Calculated properties

At the PBEsol level, Ga6AlAsSb6 (Imm2) (+0.5% uniaxial strain along [100]) (remark: without LO-TO splitting) shows a highest-frequency Γ mode without LO–TO splitting of 320 1/cm.

According to r2SCAN+D3(BJ), orthorhombic Nb₂Ti₂SeS (Imma) (+3.38% shear strain between [010] and [001]) (remark: without LO-TO splitting) has a highest-frequency Γ mode without LO–TO splitting of 334 1/cm.

At the PBEsol level, orthorhombic InSc₂N₃ (Immm) (-0.8% biaxial strain in the (010) plane) (remark: without LO-TO splitting) shows a highest-frequency Γ mode without LO–TO splitting of 565 1/cm.

According to PBEsol, orthorhombic Ni₄Sc₂BCSi₂ (Amm2) (remark: without LO-TO splitting) has a highest-frequency Γ mode without LO–TO splitting of 600 1/cm.

At the PET-OMat-S (machine-learned potential) level, Na2SiN2 (C2/m) (remark: without LO-TO splitting) shows a highest-frequency Γ mode without LO–TO splitting of 1229 1/cm.

According to PBEsol, rhombohedral TiY₂CaO₆ (R3) (on the lattice of CaIn2TiO6) (remark: without LO-TO splitting) has a highest-frequency Γ mode without LO–TO splitting of 680 1/cm.

According to PBEsol, rhombohedral AuCs₂I (R3̄m) (remark: without LO-TO splitting) has a highest-frequency Γ mode without LO–TO splitting of 66 1/cm.

At the PET-MAD-S 1.6 (machine-learned potential) level, orthorhombic Ga₅P₄Sb (Imm2) (remark: without LO-TO splitting) shows a highest-frequency Γ mode without LO–TO splitting of 374 1/cm.

According to PBEsol, rhombohedral Ge₄SSeTe₂ (R3m) (at 3 GPa) (remark: without LO-TO splitting) has a highest-frequency Γ mode without LO–TO splitting of 230 1/cm.

At the HSE12 level, Cu2ZrP2 (P-3m1) (on the lattice of Cu2ZrAs2) (remark: without LO-TO splitting) shows a highest-frequency Γ mode without LO–TO splitting of 295 1/cm.

According to r2SCAN, monoclinic BiAg₃Te₄ (C2/m) (remark: without LO-TO splitting) has a highest-frequency Γ mode without LO–TO splitting of 161 1/cm.

At the PET-OMat-S (machine-learned potential) level, tetragonal Pd₃Sc₂Mg (P4/mmm) (+3.6% uniaxial strain along [110]) (remark: without LO-TO splitting) shows a highest-frequency Γ mode without LO–TO splitting of 276 1/cm.

At the MACE-MPA-0 (machine-learned potential) level, MnGe4 (Im-3m) (remark: without LO-TO splitting) shows a highest-frequency Γ mode without LO–TO splitting of 180 1/cm.

According to rVV10, monoclinic Ni₄TeS₃ (Pm) (remark: without LO-TO splitting) has a highest-frequency Γ mode without LO–TO splitting of 334 1/cm.

According to PET-OMat-S+D3(BJ) (machine-learned potential), Bi4SOSe2Cl4 (Cm) (+3% uniaxial strain along [001]) (remark: doubtful: it relaxed to a cell whose proportions differ from the given one's by over 8%; without LO-TO splitting) has a highest-frequency Γ mode without LO–TO splitting of 432 1/cm.

According to PBEsol, cubic Cd₄SSe₃ (P4̄3m) (remark: without LO-TO splitting) has a highest-frequency Γ mode without LO–TO splitting of 256 1/cm.

At the PET-OMat-S (machine-learned potential) level, orthorhombic ZnMg₂STe₂ (Imm2) (remark: without LO-TO splitting) shows a highest-frequency Γ mode without LO–TO splitting of 311 1/cm.

At the PET-OMAD-S (machine-learned potential) level, cubic Al₂RhPt (Fm3̄m) (remark: without LO-TO splitting) shows a highest-frequency Γ mode without LO–TO splitting of 312 1/cm.

At the PET-OMat-S (machine-learned potential) level, tetragonal AuLu₂Hf (P4/mmm) (remark: without LO-TO splitting) shows a highest-frequency Γ mode without LO–TO splitting of 105 1/cm.

According to r2SCAN, trigonal CuAu₂Pt₃ (P3̄m1) (remark: without LO-TO splitting) has a highest-frequency Γ mode without LO–TO splitting of 240 1/cm.

At the PBEsol level, CsCl3 (R-3m) (remark: without LO-TO splitting) shows a highest-frequency Γ mode without LO–TO splitting of 271 1/cm.

Experimentally, unstrained CaMoO4 (I41/a) has a highest zone-centre phonon of 877 cm⁻¹ (Raman spectroscopy). At the r2SCAN level, scheelite-type CaMoO4 (I41/a) (+3% uniaxial strain along [110]) (remark: without LO-TO splitting) shows a highest-frequency Γ mode without LO–TO splitting of 891 1/cm.

According to optB88-vdW, Ti3Te2Se (R32) (on the lattice of Zr3Te2Se) (remark: without LO-TO splitting) has a highest-frequency Γ mode without LO–TO splitting of 208 1/cm.

According to MACE-MPA-0+D3(BJ) (machine-learned potential), CdAlSbSe (R3m) (remark: without LO-TO splitting) has a highest-frequency Γ mode without LO–TO splitting of 321 1/cm.